First-principles data

HSE run on B4 O7 Sr1 [#31] finished: heat of formation = -2.73 eV/atom; vs measured: formation enthalpy = -3332.6 kJ/mol (orthorhombic, 298 K)
BLYP run on SrGa2S4 [Fddd] finished: heat of formation = -1.22 eV/atom
r2SCAN-L run on TiB [Pnma] finished: heat of formation = -0.85 eV/atom; vs measured: formation enthalpy = -167.2 kJ/mol (SHS calorimetry)
rVV10 run on elpasolite Cs₂AgSbCl₆ finished: heat of formation = -1.50 eV/atom
PET-OMATPES (a learned potential that was trained on r2SCAN), at its own relaxed structure and not DFT's run on MnP-type PtGe [#62] finished: heat of formation = -0.48 eV/atom; vs measured: formation enthalpy = -90.79 kJ/mol, or -0.4705 eV/atom (direct synthesis calorimetry)
LDA run on Eu1 Se2 [#140] finished: heat of formation = -1.45 eV/atom
r2SCAN+D3 run on CsCl-type TmCd [#221] finished: heat of formation = -0.37 eV/atom
PET-OMATPES (a learned potential that was trained on r2SCAN), at its own relaxed structure and not DFT's run on Fe3 Y1 [#166] finished: heat of formation = 0.02 eV/atom
HSE06, corrected for spin-orbit coupling run on vacancy-ordered double perovskite Cs2SnBr6 [Fm-3m] finished: heat of formation = -1.37 eV/atom
LAK run on ilmenite-type NiTiO₃ finished: heat of formation = -2.61 eV/atom; vs measured: formation enthalpy = -1202 kJ/mol (298 K, Kubaschewski's thermochemical tables)
GGA-PBEsol run on CuAlTe2 [I-42d] finished: heat of formation = -0.29 eV/atom
rVV10 run on Gd1 Pd1 [#63] finished: heat of formation = -0.88 eV/atom; vs measured: formation enthalpy = -165 kJ/mol, or -0.856 eV/atom (298 K, high temperature calorimetry)